DFT results

## Cs₃O₄F in No. 139, on the lattice of Rb3O4F
HSE results
calculated bandgap energy: 0.00 eV

## barium calcium beryllium nitride Ba₃CaBe₂N₄ in No. 38
HSE results
theoretical density: 4.592 g/cc
mean nearest-neighbor separation: 1.966 Å
unit-cell edge length a: 5.608 Å
length of lattice vector b: 5.679 Å
lattice parameter c: 11.95 Å
mean bond length at the Ba site for 5-fold coordination: 2.810 Å

## RbBrCl₂ in No. 166
HSE results
ΘD (elastic): 117.7 K

## Cs₂AgAuCd₂Se₄ in No. 12
GGA-PBEsol results
longitudinal sound speed in the polycrystalline material: 2.221 km/s
aggregate shear-wave velocity VS: 1.151 km/s
ΘD (elastic): 123.7 K

## In₄AlPSb₄ in No. 160, on the lattice of Ga4AlPSb4
r²SCAN results
mean density of states in a window of roughly ±0.2 eV centred on EF: 0.022 states/eV per atom

## palladium platinum silver sulfide Pd₃PtAg₂S₆ in No. 164
HSE results
calculated bandgap energy: 1.37 eV

## potassium silver thorium sulfide K₂Ag₂ThS₄ in No. 12
HSE results
calculated direct band gap: 2.445 eV

## potassium lead antimonide KPbSb in No. 186
r²SCAN results
volume per atom: 38.3 Å³/atom

## Sn₄TiS₄Se₆ in No. 156, at 4 GPa
rVV10 results
calculated bandgap energy: 0.00 eV

## L11 PtCu in No. 166, +3% biaxial strain in the (11-20) plane
PET-OMAD-S (machine-learned potential) results
lowest optical-branch frequency at the BZ center (negative for an imaginary mode): 93.47 cm-1

## intermetallic HfNi₂Cu₃ in No. 65
PET-OMat-S (machine-learned potential) results
highest Γ-point phonon frequency of the simulation cell: 361.9 cm-1

## AuInAg2 in P4/mmm
HSE results
volume per atom: 19.0 Å³/atom

## MgZnSSe in No. 160, at 1.5 GPa
HSE results
calculated direct band gap: 2.822 eV

## ordered CaSe₀.₅Te₀.₅ in No. 166
WC results
calculated bandgap energy: 1.48 eV

## hafnium zirconium lead oxide HfZr₂PbO₈ in No. 121
AK13 results
electron band mass: 1.10 m_e

## intermetallic Ca₂MgPd₂ in No. 71
PET-OMAD-S (machine-learned potential) results
volume per atom: 22.0 Å³/atom

## Ba3Sc2ZrO9 in P-3m1
GGA-PBEsol results
second-order elastic constant C33: 214.8 GPa
second-order elastic constant C44: 82.94 GPa
Poisson's ratio (Hill): 0.276
longitudinal sound speed in the polycrystalline material: 6.380 km/s
aggregate shear-wave velocity VS: 3.547 km/s
ΘD (elastic): 483.3 K

## intermetallic VZn₂Ga in No. 123
BLYP results
mean density of states in a window of roughly ±0.2 eV centred on EF: 0.354 states/eV per atom
avg. Fermi velocity vF: 4.191 10⁵ m/s

## wurtzite BN
PET-MAD-S 1.6 (machine-learned potential) results
volume per atom: 5.9 Å³/atom
experiment: BN (F-43m): volume = 5.91 Å³/atom (diffraction)

## epsilon-FeSi, +1% biaxial strain in the (001) plane
GGA-PBEsol results
lowest optical-branch frequency at the BZ center (negative for an imaginary mode): 206.5 cm-1
average lattice thermal conductivity at 300 K: 20.97 W/m-K
lattice thermal conductivity (κxx + κyy + κzz)/3 at 300 K with one isotope per element: 21.41 W/m-K
experiment: unstrained FeSi (P213): thermal conductivity = 10.1 W/(m K) (293 K)

## BaRuZnGe2 in I-4m2
GGA-PBEsol results
formation energy from the elements: -0.32 eV per atom

## scandium hafnium oxide Sc₂HfO₅ in No. 15
GGA-PBEsol results
G_Hill: 76.00 GPa
Young's modulus E in the Hill approximation: 199.9 GPa
Poisson's ratio (Hill): 0.315
longitudinal sound speed in the polycrystalline material: 6.897 km/s
aggregate shear-wave velocity VS: 3.582 km/s

## platinum indium fluoride Pt₂InF₈ in No. 12, +3% biaxial strain in the (010) plane
HISS results
mean density of states in a window of roughly ±0.4 eV centred on EF: 0.171 states/eV per atom

## BaMgAu2V2O8 in P-3
r²SCAN results
volume per atom: 13.8 Å³/atom

## HgZn₂SSe₂ in No. 8
MGGAC results
electron band mass: 0.15 m_e

## Tl₃OI in No. 221
revTPSS results
volume per atom: 29.3 Å³/atom

## magnesium hafnium nitride MgHfN₂ in No. 122
RPA@r2SCAN results
formation energy from the elements: -1.37 eV per atom

## Sr₂Ca₂SbBiO in No. 107, +2% uniaxial strain along [001], other dimensions held
r2SCAN+D4+SOC results
E(ε) − E(0): 2.735 meV per atom
stress along the uniaxial loading direction (positive for tension): 1.502 GPa

## CdAlSbSe in No. 160
evGW0@r2SCAN results
calculated bandgap energy: 1.53 eV

## TlLaSTe in No. 160
r²SCAN results
remark: doubtful
electron band mass: 0.98 m_e

## magnesium bismuth oxide MgBi₂O₆ in No. 12
rMS-RPBEl results
calculated bandgap energy: 0.26 eV
experiment: MgBi2O6 (P42/mnm): optical gap = 1.61 eV (diffuse reflectance)

## TiGeO₄ in No. 119, -1.2% biaxial strain in the (110) plane
SevenNet-l3i5 (machine-learned potential) results
remark: without LO-TO splitting
highest-frequency Γ mode without LO–TO splitting: 687 cm-1